Computed values

## Y5N (R-3m, no. 166)
r2SCAN+D3(BJ)-ATM results
density of states within about 0.2 eV of the Fermi energy: 0.987 states/eV per atom

## Ba2Sr2Se3Te (Pmmm, no. 47)
sX-LDA results
theoretical VBM–CBM gap: 2.20 eV

## Al7As3Sb4 (R3, no. 146)
HSEsol results
theoretical direct gap E_g,dir: 2.226 eV

## In7GaP5Sb3 (R3m, no. 160), under biaxial strain of +1.5% in the (0001) plane, other dimensions fixed
HSE06 results
theoretical VBM–CBM gap: 0.00 eV

## ZrFeRhIn (F-43m, no. 216)
MACE-MPA-0 (machine-learned potential) results
G_H: 55.03 GPa
Young's modulus (Voigt–Reuss–Hill average): 145.5 GPa
elastic stiffness c11: 172.0 GPa
elastic stiffness c12: 118.7 GPa
elastic stiffness c44: 89.01 GPa
Poisson's ratio ν_H in the Hill approximation: 0.322

## TlLiIrCl6 (P312)
PBEsol results
density: 4.699 g/cm^3
average nearest-neighbour interatomic distance: 2.412 angstrom
length of lattice vector a: 6.328 angstrom

## molybdenum phosphide (MoP) (P63/mmc, no. 194), under biaxial strain of -1% in the (0001) plane
r²SCAN results
density of states within about 0.2 eV of the Fermi energy: 0.405 states/eV per atom
avg. Fermi velocity v_F: 6.164 10⁵ m/s
energy relative to the unstrained structure: 3.558 meV per atom
mean in-plane stress (negative in compression): -3.651 GPa

## AgMnI4 (C2, no. 5)
PBEsol results
remark: not the ground state
⟨d_NN⟩ (Mn site, 4-fold coordination): 2.571 angstrom

## In3Al4As4Bi3 (R3m, no. 160), P = 2 GPa
r²SCAN results
theoretical VBM–CBM gap: 0.00 eV

## Ti5Ga3 (Cmmm, no. 65)
PET-MAD-S 1.6 (machine-learned potential) results
E_form: -0.42 eV per atom

## MnPtSe4 (C2/m, no. 12)
rev-vdW-DF2 results
bulk modulus K: 49 GPa

## C40H42 (P-1, no. 2), P = 1 GPa
rVV10 results
d_max from C to its first coordination shell: 1.505 angstrom
ΔV/V: -6.300 %

## Sr2ScTaO6 (P4/mmm, no. 123)
SevenNet-0+D3(BJ) (machine-learned potential) results
average volume per atom: 13.4 Å3/atom

## Ca2MnO3Br (P4/nmm)
r2SCAN+D3(BJ) results
remark: not the ground state
magnetic moment: 0.57 μB per atom

## MoIr (Pmma, no. 51), same cell size and shape as NbIr
PBEsol results
remark: doubtful: two programs disagree under PBEsol
n(589 nm): 4.088
optical constant k at λ = 589 nm: 4.148
optical constant k at λ = 193 nm: 2.319

## TiRuSi (Pnma)
PBEsol results
remark: doubtful: the average over energy may be far from the value at the Fermi level itself, and can even change the other way
density of states within about 0.4 eV of the Fermi energy: 0.594 states/eV per atom

## HfZrNi8As4 (Cmmm, no. 65), under biaxial strain of +1% in the (100) plane
r²SCAN results
length of lattice vector a: 9.811 angstrom
b-axis length: 10.03 angstrom
c-axis lattice parameter: 3.760 angstrom
density: 9.322 g/cm^3
average nearest-neighbour interatomic distance: 2.404 angstrom
shortest Ni–X distance (X in the first shell): 2.335 angstrom

## CaYSe2 (Fd-3m, no. 227)
PBEsol results
E_form: -1.94 eV per atom

## AgTeS2 (Pmn21, no. 31), under biaxial strain of +1% in the (010) plane
r²SCAN results
length of lattice vector a: 3.689 angstrom
b-axis length: 7.445 angstrom
c-axis lattice parameter: 7.370 angstrom
density: 4.915 g/cm^3
average nearest-neighbour interatomic distance: 2.371 angstrom
shortest Te–X distance (X in the first shell): 2.315 angstrom

## CsCl-type lanthanum antimonide (Pm-3m, no. 221)
HSE06 results
remark: doubtful: it includes the strain energy of another functional's geometry
E_form: -1.19 eV per atom
experimental value: LaSb (Fm-3m): formation enthalpy = -261.1 kJ/mol (300 K, direct-reaction isoperibol calorimetry)

## Bi2FeAlO6 (P4/mmm, no. 123)
PBEsol results
density of states within about 0.2 eV of the Fermi energy: 0.355 states/eV per atom
spin polarization P close to the Fermi level: -75.92 %
maximum atom-resolved spin moment: 1.145 Bohr magnetons

## CrPt2Cd (P4/mmm, no. 123)
HSE06 results
average volume per atom: 15.8 Å3/atom

## YHf4Ni5 (P4/mmm, no. 123)
PET-OMat-S (machine-learned potential) results
G_H: 37.30 GPa
Young's modulus (Voigt–Reuss–Hill average): 102.0 GPa
elastic stiffness c11: 170.3 GPa
elastic stiffness c12: 105.1 GPa
elastic stiffness c13: 105.2 GPa
elastic stiffness c33: 177.1 GPa

## Pd4AgGa (Cmmm, no. 65)
GAM results
average volume per atom: 16.1 Å3/atom